Task: estimate the DFT-PBEsol result for PdAuNiSn2 (P3m1) (remark: without LO-TO splitting).
Answer: highest zone-center phonon 212 cm⁻¹

Task: estimate the DFT-PBEsol result for MnSn4 (Im-3m) (remark: without LO-TO splitting).
Answer: highest zone-center phonon 231 cm⁻¹

Task: estimate the DFT-PBEsol result for tetragonal ZrTi2Cu intermetallic (No. 123) (remark: without LO-TO splitting).
Answer: highest zone-center phonon 239 cm⁻¹

Q: What does DFT-PBEsol give for SiSnO4 (Cmmm) (remark: without LO-TO splitting)?
A: The highest zone-center phonon is 826 cm⁻¹.

Q: What does DFT (LDA) give for cubic Ba3AlO (barium aluminum oxide) (No. 221) (remark: without LO-TO splitting)?
A: The highest zone-center phonon is 177 cm⁻¹.

Task: estimate the PET-MAD-S 1.6 (machine-learned potential) result for trigonal CsScCdI6 (cesium scandium cadmium iodide) (No. 149) (remark: without LO-TO splitting).
Answer: highest zone-center phonon 217 cm⁻¹

Task: estimate the DFT-HSE06 result for tetragonal V4Rh4Ga2BiSb (No. 82) (remark: without LO-TO splitting).
Answer: highest zone-center phonon 280 cm⁻¹

Q: What does DFT-r2SCAN give for Ag2ZrSeTe2 (Cmc21) (remark: without LO-TO splitting)?
A: The highest zone-center phonon is 267 cm⁻¹.

Task: estimate the DFT-PBEsol result for Pb2SiGe2 (Cm) (on the lattice of Sn2SiGe2) (remark: without LO-TO splitting).
Answer: highest zone-center phonon 384 cm⁻¹

Task: estimate the HSEsol result for tetragonal Ca2CdZn2Te5 (calcium cadmium zinc telluride) (No. 119) (remark: without LO-TO splitting).
Answer: highest zone-center phonon 249 cm⁻¹

Task: estimate the DFT-r2SCAN result for orthorhombic Ca2Au intermetallic (No. 64) (-0.5% axial strain in the [100] direction) (remark: without LO-TO splitting).
Answer: highest zone-center phonon 175 cm⁻¹

Q: What does PBEsol+SOC give for hexagonal IrB (iridium boride) (No. 194) (remark: without LO-TO splitting)?
A: The highest zone-center phonon is 667 cm⁻¹.

Task: estimate the DFT-r2SCAN result for rhombohedral Hf2NiGa3 intermetallic (No. 166) (remark: without LO-TO splitting).
Answer: highest zone-center phonon 305 cm⁻¹

When HgTe (zinc blende, F-43m) is measured, the highest zone-centre phonon is 116 cm⁻¹ (film, 1.5 K, resonant Raman scattering).
Q: What does PET-OMAD-S+D3(BJ) (machine-learned potential) give for coloradoite (HgTe) (+2% axial strain in the [111] direction) (remark: without LO-TO splitting)?
A: The highest zone-center phonon is 120 cm⁻¹.

Q: What does DFT-PBEsol give for orthorhombic ordered In0.8Ga0.2As0.2Sb0.8 (No. 44) (pressurized to 6 GPa) (remark: without LO-TO splitting)?
A: The highest zone-center phonon is 234 cm⁻¹.

Task: estimate the SevenNet-l3i5 (machine-learned potential) result for tetragonal Mg6AgSn intermetallic (No. 123) (remark: without LO-TO splitting).
Answer: highest zone-center phonon 226 cm⁻¹

Task: estimate the PET-MAD-S 1.6 (machine-learned potential) result for tetragonal ScRhAu2 intermetallic (No. 123) (-1.5% axial strain in the [110] direction) (remark: without LO-TO splitting).
Answer: highest zone-center phonon 221 cm⁻¹

Q: What does DFT-r2SCAN give for Ta2GaC MAX phase (No. 194) (+1.2% axial strain in the [1-100] direction) (remark: without LO-TO splitting)?
A: The highest zone-center phonon is 669 cm⁻¹.

Q: What does DFT-r2SCAN give for YPd4Ag (F-43m) (remark: without LO-TO splitting)?
A: The highest zone-center phonon is 296 cm⁻¹.

Task: estimate the DFT-r2SCAN result for triclinic Ca2Bi2O7 (calcium bismuth oxide) (No. 2) (remark: without LO-TO splitting).
Answer: highest zone-center phonon 682 cm⁻¹

Q: What does DFT (LDA) give for tetragonal CaCu2SiS4 (No. 121) (remark: without LO-TO splitting)?
A: The highest zone-center phonon is 525 cm⁻¹.

Task: estimate the PET-OMat-S (machine-learned potential) result for rhombohedral B2Ga2Al3As7 (No. 160) (remark: without LO-TO splitting).
Answer: highest zone-center phonon 619 cm⁻¹

Q: What does DFT-PBEsol give for InTe-II (remark: without LO-TO splitting)?
A: The highest zone-center phonon is 90 cm⁻¹.

Q: What does PET-OMAD-S (machine-learned potential) give for trigonal SnHgS2 (tin mercury sulfide) (No. 156) (+1.5% strain along [11-20], no Poisson relaxation) (remark: doubtful: it relaxed to a cell whose proportions differ from the given one's by over 8%; without LO-TO splitting)?
A: The highest zone-center phonon is 336 cm⁻¹.